Calculated properties

1. monoclinic Ta2Nb2VN5 (space group C2/m), external pressure of 6 GPa: GGA-PBE density of states within about 0.2 eV of the Fermi level 0.471 states/eV per atom
2. Ti2NbN3 (space group P-3m1), -1.2% biaxial strain in the (0001) plane: rSCAN density of states within about 0.2 eV of the Fermi level 0.441 states/eV per atom
3. Ge2VSbTe5 (space group P3m1): LDA density of states within about 0.2 eV of the Fermi level 0.449 states/eV per atom, spin polarisation near the Fermi level 91.28 %, largest spin moment on one atom 2.608 μB
4. hexagonal TaMoS4 (space group P-6m2), external pressure of 6 GPa: PBE+D3(BJ) density of states within about 0.2 eV of the Fermi level 0.399 states/eV per atom
5. HfTaN2 (space group P-6m2): GGA-PBEsol density of states within about 0.2 eV of the Fermi level 0.322 states/eV per atom, mean Fermi velocity 4.951 10⁵ m/s
6. WMoS6 (space group Amm2): rev-vdW-DF2 (remark: doubtful) density of states within about 0.2 eV of the Fermi level 0.363 states/eV per atom
7. Ti3V2N5 (space group R-3m), +2% uniaxial strain along [0001]: r²SCAN (remark: doubtful) density of states within about 0.2 eV of the Fermi level 0.493 states/eV per atom, energy relative to the unstrained cell 4.512 meV/atom
8. orthorhombic ZrW2HfSi4 (space group Pmm2), external pressure of 4 GPa: r²SCAN density of states within about 0.2 eV of the Fermi level 0.356 states/eV per atom
9. WTaSe3Te (space group P3m1), +1.2% biaxial strain in the (0001) plane: GGA-PBE density of states within about 0.2 eV of the Fermi level 0.475 states/eV per atom
10. trigonal Ga2AlNAs2 (space group P3m1), (0001) plane strained biaxially by -0.75%: GGA-PBEsol density of states within about 0.2 eV of the Fermi level 0.106 states/eV per atom
11. orthorhombic WP2, shear strain of +1.12% between the [100] and [010] directions: GGA-PBEsol density of states within about 0.2 eV of the Fermi level 0.181 states/eV per atom, energy relative to the unstrained cell 0.764 meV/atom, shear stress 1.517 GPa
12. TaNbCo4 (space group F-43m), spins alternating (001) planes: LDA density of states within about 0.2 eV of the Fermi level 1.540 states/eV per atom, largest spin moment on one atom 0.000 μB
13. monoclinic Ni2AgCu3 (space group Pm): GGA-PBEsol density of states within about 0.2 eV of the Fermi level 0.622 states/eV per atom
14. orthorhombic Sn2TiTaO6 (space group Pmm2): revTPSS (remark: doubtful: a missing or small moment may come from starting with too little spin, or none) density of states within about 0.2 eV of the Fermi level 0.331 states/eV per atom
15. tetragonal La2YTiO6 (space group P4/mmm), external pressure of 8 GPa: GGA-PBE (remark: doubtful) density of states within about 0.2 eV of the Fermi level 0.431 states/eV per atom
16. TaSi3C2Ge2 (space group Pm), at 20 GPa: LAK density of states within about 0.2 eV of the Fermi level 0.214 states/eV per atom
17. alpha-Zr (space group P63/mmc): rSCAN density of states within about 0.2 eV of the Fermi level 0.840 states/eV per atom
18. W4Ag3 (space group Fmm2): vdW-DF-cx density of states within about 0.2 eV of the Fermi level 0.609 states/eV per atom
19. tetragonal VWO5 (space group I4mm), constrained to the ZrWO5 lattice: GGA-PBEsol density of states within about 0.2 eV of the Fermi level 0.377 states/eV per atom, spin polarisation near the Fermi level 84.40 %, largest spin moment on one atom 0.895 μB
20. double perovskite BaLaMn2O6, ferromagnetic configuration: revTPSS density of states within about 0.2 eV of the Fermi level 0.109 states/eV per atom, spin polarisation near the Fermi level 100 %, largest spin moment on one atom 3.212 μB
21. tetragonal RuCoAl2 (space group P4/mmm): GGA-PBEsol density of states within about 0.2 eV of the Fermi level 0.558 states/eV per atom, mean Fermi velocity 3.947 10⁵ m/s
22. trigonal Sn2S2SeTe (space group P3m1), +2% biaxial strain in (0001), no Poisson relaxation: PBE+D3 density of states within about 0.2 eV of the Fermi level 0.229 states/eV per atom, energy relative to the unstrained cell 7.252 meV/atom, mean in-plane stress, positive in tension 2.140 GPa
23. rhombohedral MgSiAs2 (space group R-3m): GGA-PBEsol density of states within about 0.2 eV of the Fermi level 0.402 states/eV per atom, mean Fermi velocity 6.586 10⁵ m/s
24. hexagonal Ru3Pt (space group P-6m2), (0001) plane strained biaxially by -1%: GGA-PBEsol density of states within about 0.2 eV of the Fermi level 1.033 states/eV per atom, energy relative to the unstrained cell 5.683 meV/atom, mean in-plane stress, positive in tension -6.598 GPa
25. tetragonal Pb2HgSn2Te5 (space group P4mm), external pressure of 2 GPa: r²SCAN density of states within about 0.2 eV of the Fermi level 0.264 states/eV per atom
26. hexagonal TaNbTe4 (space group P-6m2), external pressure of 4 GPa: TPSS density of states within about 0.2 eV of the Fermi level 0.962 states/eV per atom
27. trigonal Pt2Pd3Ge2V3 (space group P3m1): WC density of states within about 0.2 eV of the Fermi level 1.251 states/eV per atom, spin polarisation near the Fermi level 26.08 %, largest spin moment on one atom 2.087 μB
28. orthorhombic HFeO2 (space group Cmcm): GGA-PBEsol (remark: not the ground state; doubtful) density of states within about 0.2 eV of the Fermi level 0.644 states/eV per atom
29. ReSSe (space group P63mc): r²SCAN density of states within about 0.2 eV of the Fermi level 0.702 states/eV per atom
30. orthorhombic NbPSe (space group Immm), +3% [010] uniaxial strain, lateral dimensions fixed: GGA-PBEsol density of states within about 0.2 eV of the Fermi level 0.522 states/eV per atom, energy relative to the unstrained cell 11.97 meV/atom, uniaxial stress, positive in tension 6.365 GPa
31. NaCl-type ZnSe: LDA density of states within about 0.2 eV of the Fermi level 0.307 states/eV per atom, mean Fermi velocity 5.153 10⁵ m/s, shear modulus (Hill average) 51.13 GPa, Young's modulus (Hill average) 130.8 GPa, Poisson's ratio (Hill average) 0.280, longitudinal speed of sound in a polycrystal 4.962 km/s [experiment: ZnSe (F-43m): shear modulus 29.1 GPa, Young's modulus 69 GPa, longitudinal speed of sound 4.58 km/s; ZnSe (sphalerite, F-43m): Poisson's ratio 0.28 (CVD material)]
32. orthorhombic W2MoN3 (space group Amm2), (010) plane strained biaxially by +3%: r²SCAN density of states within about 0.2 eV of the Fermi level 0.568 states/eV per atom